Calculated properties

Compound & Symmetry & Functional & Result & experimental value \\
\hline
CuNbO3 & R-3c & HSE06 & calculated smallest valence-to-conduction band separation at the same k-point 1.44 eV; calculated band gap with SOC 1.37 eV & CuNbO3 (C2/m): smallest direct gap 2.09 eV (powder, diffuse reflectance); CuNbO3 (monoclinic, C2/m): band gap 2.0 eV \\
monoclinic BiBr3 & C2/m & HSE06 & calculated smallest valence-to-conduction band separation at the same k-point 3.45 eV; calculated band gap with SOC 2.51 eV; calculated spin-orbit-corrected direct band-gap energy 2.51 eV & - \\
triclinic RbTlGeO3 & P-1 & HSE06 & calculated smallest valence-to-conduction band separation at the same k-point 4.16 eV; calculated band gap with SOC 3.73 eV; calculated spin-orbit-corrected direct band-gap energy 4.07 eV & - \\
monoclinic Ce(SH)2Cl & P21/m & HSE06 & calculated smallest valence-to-conduction band separation at the same k-point 3.66 eV & - \\
monoclinic Ca2P6O17 & P21 & r2SCAN & calculated smallest valence-to-conduction band separation at the same k-point 6.29 eV & - \\
rhombohedral Rb3Sc3US8 & R-3m & r2SCAN+rVV10 & calculated smallest valence-to-conduction band separation at the same k-point 0.90 eV; calculated band gap with SOC 0.73 eV & - \\
CsCdVCl6 & C2 & HSE06 & calculated smallest valence-to-conduction band separation at the same k-point 3.06 eV & - \\
trigonal CaZrRuO6 & P-31c & HSE06 & calculated smallest valence-to-conduction band separation at the same k-point 0.57 eV & - \\
Cs2ZnH4 & Pnma & r2SCAN & calculated smallest valence-to-conduction band separation at the same k-point 4.39 eV & - \\
CeHg3Se2F6 & C2/m & r2SCAN+rVV10 & calculated smallest valence-to-conduction band separation at the same k-point 1.59 eV; calculated band gap with SOC 1.40 eV & - \\
monoclinic Na3TaF8 & C2/c & HSE06 & calculated smallest valence-to-conduction band separation at the same k-point 7.30 eV; calculated band gap with SOC 7.25 eV; calculated spin-orbit-corrected direct band-gap energy 7.29 eV & - \\
monoclinic Ag2CdSnS4 & Pm & HSE06 & calculated smallest valence-to-conduction band separation at the same k-point 0.42 eV; calculated band gap with SOC 0.42 eV; calculated spin-orbit-corrected direct band-gap energy 0.42 eV & - \\
monoclinic Na3In(PO4)2 & C2/m & HSE06 & calculated smallest valence-to-conduction band separation at the same k-point 5.68 eV; calculated band gap with SOC 5.37 eV & - \\
monoclinic CsRbCO3 & C2/c & r2SCAN & calculated smallest valence-to-conduction band separation at the same k-point 4.41 eV & - \\
monoclinic Rb3ScPu2Te6 & C2/m & HSE06 & calculated smallest valence-to-conduction band separation at the same k-point 1.92 eV & - \\
Ag2SiF7 & C2/c & HSE06 & calculated smallest valence-to-conduction band separation at the same k-point 1.34 eV & - \\
C16H10AgClN2O4 & Pc & HSE06 & calculated smallest valence-to-conduction band separation at the same k-point 2.89 eV; calculated band gap with SOC 2.86 eV & - \\
monoclinic PaS4I & P21/m & HSE06 & calculated smallest valence-to-conduction band separation at the same k-point 1.92 eV; calculated band gap with SOC 1.67 eV; calculated spin-orbit-corrected direct band-gap energy 1.74 eV & - \\
trigonal CsKCd2Sb2 & P-3m1 & HSE06 & calculated smallest valence-to-conduction band separation at the same k-point 0.80 eV; calculated band gap with SOC 0.57 eV; calculated spin-orbit-corrected direct band-gap energy 0.57 eV & - \\
Pb2V2O5(SeO3)2 & P-1 & HSE06 & calculated smallest valence-to-conduction band separation at the same k-point 3.70 eV; calculated band gap with SOC 3.63 eV; calculated spin-orbit-corrected direct band-gap energy 3.68 eV & Pb2V2O5(SeO3)2 (triclinic): band gap 2.39 eV \\
orthorhombic CuGeF5 & Immm & r2SCAN & calculated smallest valence-to-conduction band separation at the same k-point 0.16 eV & - \\
CsRbAgSb & Ama2 & HSE06 & calculated smallest valence-to-conduction band separation at the same k-point 1.82 eV; calculated band gap with SOC 1.79 eV; calculated spin-orbit-corrected direct band-gap energy 1.80 eV & - \\
orthorhombic RbCdZrF7 & Cmcm & HSE06 & calculated smallest valence-to-conduction band separation at the same k-point 7.54 eV; calculated band gap with SOC 7.53 eV & - \\
trigonal YHfSbO6 & P-31c & HSE06 & calculated smallest valence-to-conduction band separation at the same k-point 5.49 eV; calculated band gap with SOC 5.49 eV; calculated spin-orbit-corrected direct band-gap energy 5.49 eV & - \\
tetragonal Cs2ThBrCl5 & I4mm & HSE06 & calculated smallest valence-to-conduction band separation at the same k-point 5.89 eV; calculated band gap with SOC 5.70 eV; calculated spin-orbit-corrected direct band-gap energy 5.70 eV & - \\
Cs2SrCuBr6 & P4/mmm & HSE06 & calculated smallest valence-to-conduction band separation at the same k-point 0.71 eV & - \\
monoclinic Li(H2Se)(SeH) & C2/m & HSE06 & calculated smallest valence-to-conduction band separation at the same k-point 4.30 eV; calculated band gap with SOC 4.19 eV & - \\
trigonal AgV2AsO8 & P-3m1 & HSE06 & calculated smallest valence-to-conduction band separation at the same k-point 3.47 eV; calculated band gap with SOC 3.39 eV & - \\
rhombohedral Sr2O(CN2) & R-3m & HSE06 & calculated smallest valence-to-conduction band separation at the same k-point 5.07 eV; calculated band gap with SOC 4.90 eV & - \\
orthorhombic CuNiPt2O6 & Cmmm & HSE06 & calculated smallest valence-to-conduction band separation at the same k-point 2.25 eV; calculated band gap with SOC 2.24 eV & - \\
triclinic MnBr2F8 & P-1 & HSE06 & calculated smallest valence-to-conduction band separation at the same k-point 2.74 eV & - \\
NiGa2O4 & Imma & GW (G0W0 from r2SCAN) & calculated smallest valence-to-conduction band separation at the same k-point 3.02 eV; calculated band gap with SOC 3.00 eV; quasiparticle residue at the top of the valence band 0.74; quasi-particle pole strength at the conduction band bottom 0.83 & NiGa2O4 (alloy, Fd-3m): band gap 3.8 eV (film, spectroscopic ellipsometry) \\